First-principles data

## NbSrNO2 (space group I4cm), -1% uniaxial strain along [110]
HSE06 results
theoretical band gap: 2.88 eV
lab value: unstrained NbSrNO2 (phase not stated): band gap = 1.8 eV

## NiScAs (space group F-43m), -1.5% biaxial strain in the (001) plane, other dimensions held
HSE06 results
theoretical band gap: 0.70 eV

## ScNaSSe (space group P3m1)
mBEEF results
theoretical band gap: 2.34 eV

## ordered Sn0.1Ge0.3Si0.6 (space group R3m), -1.2% biaxial strain in the (0001) plane
r2SCAN0 results
theoretical band gap: 1.23 eV

## PbSe (space group R3m)
GGA-PBEsol results
theoretical band gap: 1.18 eV
lab value: PbSe (Fm-3m): band gap = 0.28 eV (300 K)

## InLuSe2 (space group R3m), +0.5% biaxial strain in the (0001) plane
HSE06 results
theoretical band gap: 1.10 eV

## Na2LiRhH6 (space group P-3m1), +0.8% biaxial strain in the (0001) plane
r²SCAN results
theoretical band gap: 3.36 eV

## WO3 (space group P21/c)
M06-SX results
theoretical band gap: 3.73 eV
lab value: WO3 (phase not stated): band gap = 2.7 eV (indirect, approximate)

## Rb3SbSe4 (space group I-43m)
r²SCAN results
theoretical band gap: 1.97 eV

## stannite-type SnCdCu2S4, +1.2% uniaxial strain along [100]
mBJ results
theoretical band gap: 0.55 eV
lab value: unstrained SnCdCu2S4 (stannite, I-42m): band gap = 1.24 eV (300 K, direct, average or recommended value)

## ordered Ga0.25Al0.75P0.25As0.75 (space group Cm), -1.5% biaxial strain in the (010) plane, other dimensions held
r2SCAN0 results
theoretical band gap: 2.84 eV

## chalcopyrite ZnSiP2 (space group I-42d)
WC results
theoretical band gap: 1.20 eV
lab value: band gap = 2.07 eV (experimental pseudodirect gap quoted from Landolt-Börnstein)

## CsRbLi2Hg2S4 (space group Cmm2)
GGA-PBEsol results
theoretical band gap: 2.38 eV

## VHfCSi (space group Pmn21), on the lattice of HfTiCSi
HSE06 results
theoretical band gap: 0.00 eV

## Cu2Ba (space group P6/mmm), on the lattice of BaAu2
mBEEF results
theoretical band gap: 0.00 eV

## Sn2AlZn3Y3La3 (space group Imm2), on the lattice of La3Y3Zn3AlGa2
HSE06 results
theoretical band gap: 0.00 eV

## ordered Hf0.5Ti0.5W2 (space group F-43m)
HSE06 results
theoretical band gap: 0.00 eV

## ordered Cd0.5Mg0.5S0.5Se0.5 (space group Pm)
DD-r2SCANH results
theoretical band gap: 3.31 eV

## HgF2 (space group Pnma)
HSE06 results
theoretical band gap: 2.76 eV

## SiCN2 (space group Pmn21), +3% biaxial strain in the (001) plane, other dimensions held
optB88-vdW results
theoretical band gap: 1.80 eV

## Hf2GeN4 (space group I-42d), +2.4% uniaxial strain along [001], other dimensions held
HSE06 results
theoretical band gap: 2.83 eV

## FeCaOS (space group P21), +2.4% biaxial strain in the (100) plane, other dimensions held
HSE06 results
theoretical band gap: 2.87 eV
lab value: unstrained FeCaOS (polar hexagonal layered, CaZnOS type, P63mc): band gap = 1.43 eV (powder, diffuse reflectance UV-visible spectroscopy)

## ordered In0.6Ga0.4As0.4P0.6 (space group R3m)
HSE06 results
theoretical band gap: 0.75 eV

## PtTa5 (space group C2/m), +0.75% biaxial strain in the (100) plane
AM05 results
theoretical band gap: 0.00 eV